Simulation summary

Se (space group #152), -1.5% (0001) biaxial strain by DFT-LDA -> volume 22.3 A^3/atom [measured: unstrained Se (P3121): volume = 26.10 Å³/atom (diffraction)]
AgGa₂Li (space group #10) by GGA-PBEsol -> volume 15.7 A^3/atom
rock-salt InTe, +0.5% (001) biaxial strain by SevenNet-0 (machine-learned potential) -> volume 31.6 A^3/atom [measured: unstrained InTe (Fm-3m): volume = 29.22 Å³/atom (diffraction)]
In₂S₃ (space group #148) by GGA-PBE -> volume 23.9 A^3/atom [measured: In2S3 (R-3c): volume = 21.83 Å³/atom (diffraction)]
Cd₄PbSe₅ (space group #139), under an applied pressure of 3 GPa by GGA-PBE -> volume 23.8 A^3/atom
As₄LiNaSn₄ (space group #10), +0.8% (001) biaxial strain by GGA-PBE -> volume 25.8 A^3/atom
Mg₂O₅Zn₃ (space group #160) by rigid-ion Morse (force field) -> volume 11.8 A^3/atom
Nb₂O₁₀TaV (space group #6), [010] axis strained uniaxially by -1.2% by PET-OMat-S+D3(BJ) (machine-learned potential) -> volume 13.8 A^3/atom
NiCo2CuAl2 (space group P-4m2) by GGA-PBEsol -> volume 13.9 A^3/atom
Pt2Ni3Ge2Si3 (space group P3m1), at 3 GPa by PET-OMat-S (machine-learned potential) -> volume 15.1 A^3/atom
cuprite Cu₂O, under an applied pressure of 9 GPa by rigid-ion Morse (force field) -> volume 12.2 A^3/atom [measured: Cu2O (Pn-3m) at ambient pressure: volume = 12.96 Å³/atom (diffraction)]
Cs₂F₆Mn (space group #225) by MACE-MPA-0 (machine-learned potential) -> volume 22.0 A^3/atom
inverse spinel MgGa2O4 (space group Imma), -1.6% uniaxial strain along [010] by GGA-PBE -> volume 10.4 A^3/atom
Pb₂Pd (space group #140), +1.5% (001) biaxial strain by GGA-PBE -> volume 24.8 A^3/atom [measured: unstrained Pb2Pd (I4/mcm): volume = 22.95 Å³/atom (diffraction)]
ZrTi3O8 (space group Cm) by rigid-ion Morse (force field) -> volume 12.2 A^3/atom
α-N₄Si₃ by DFT-LDA -> volume 10.4 A^3/atom [measured: volume = 10.49 Å³/atom (diffraction)]
HfO₈Si₂Zr (space group #38) by GGA-PBEsol -> volume 11.1 A^3/atom
AgInO (space group #123) by rev-vdW-DF2 -> volume 17.8 A^3/atom
CSTa₂ (space group #166) by r²SCAN -> volume 13.8 A^3/atom
BiLi₅O (space group #216), under an applied pressure of 8 GPa by r2SCAN+D4 -> volume 14.0 A^3/atom
Al₂O₂Se (space group #139) by GGA-PBE -> volume 12.6 A^3/atom
N₈Nb₅Ta₃ (space group #156), [0001] axis strained uniaxially by +1% by PET-OMAD-S (machine-learned potential) -> volume 10.7 A^3/atom
Cu₂RhTa (space group #123) by GGA-PBEsol -> volume 13.6 A^3/atom
TlZr₃ (space group #223) by GGA-PBEsol -> volume 21.8 A^3/atom
C₄GeSi₃ (space group #156), -1% (0001) biaxial strain by r²SCAN -> volume 10.5 A^3/atom
In5PAs4 (space group R3m) by SevenNet-0+D3(BJ) (machine-learned potential) -> volume 27.8 A^3/atom
HfSe2 (space group P63/mmc) by r2SCAN+rVV10 -> volume 25.3 A^3/atom
wurtzite AlN (space group P63mc), +1.6% biaxial strain in the (10-10) plane by PBE+D3(BJ) -> volume 10.6 A^3/atom [measured: unstrained AlN (P63mc): volume = 10.43 Å³/atom (diffraction)]
Ba₂NbO₆Sn (space group #123) by SevenNet-l3i5 (machine-learned potential) -> volume 14.7 A^3/atom
PbS₂Zn (space group #166), under an applied pressure of 4 GPa by PET-OMat-S (machine-learned potential) -> volume 20.3 A^3/atom
FeGa₄ (space group #229) by GGA-PBEsol (remark: doubtful) -> volume 16.6 A^3/atom
Ge₄SiSn₃ (space group #146), +1% (0001) biaxial strain by r²SCAN -> volume 24.9 A^3/atom